[DFT (r2SCAN)] Li2ZnSnS2Se2 (space group C2): volume = 22.7 Å³ per atom
[DFT (r2SCAN)] Zr₃Cu₂AuAl₃ (space group P6̄2m, no. 189): volume = 17.2 Å³ per atom
[PET-OMat-S (machine-learned potential)] Ag₄Zn₂SnGeS₈ (space group P1, no. 1): volume = 22.9 Å³ per atom
[PET-OMat-S+D3(BJ) (machine-learned potential)] RbLiZnS2 (space group C2/c): volume = 21.7 Å³ per atom
[DFT (PBEsol)] Hf₂N₂S (space group Immm, no. 71): volume = 16.2 Å³ per atom
[DFT-LDA] Sn2Ge2STe3 (space group R3m), +1.5% biaxial strain in the (0001) plane: volume = 26.8 Å³ per atom
[DFT (PBEsol)] Sn₆SiC (space group P3m1, no. 156): volume = 27.8 Å³ per atom
[DFT (PBEsol)] L10 TaIr: volume = 15.6 Å³ per atom [experiment: TaIr (Pmma): volume = 15.47 Å³/atom (diffraction)]
[DFT (r2SCAN)] Nb6Mn4AgPd (space group I4/mmm): volume = 15.2 Å³ per atom
[DFT (r2SCAN)] CaAg₂GeS₄ (space group I222, no. 23), ε_[100] = +1.5%, uniaxial: volume = 21.9 Å³ per atom
[DFT-LDA] Ag₂Cu₄AsPS₈ (space group Pm, no. 6): volume = 18.2 Å³ per atom
[optPBE-vdW] Ga4PAs3 (space group Pm): volume = 23.2 Å³ per atom
[HSE12] BaSrCrTaO₆ (space group F4̄3m, no. 216), P = 6 GPa (remark: not the ground state): volume = 12.2 Å³ per atom
[DFT (r2SCAN)] MgCd₂Sc₆Zn₃ (space group Cmmm, no. 65): volume = 20.3 Å³ per atom
[PET-OMAD-S (machine-learned potential)] GaAl₂As₃ (space group I4̄m2, no. 119), (110) in-plane biaxial strain of +1.2%: volume = 23.1 Å³ per atom
[DFT (r2SCAN)] Rh₄NiIrAl₆ (space group I4/mmm, no. 139): volume = 13.1 Å³ per atom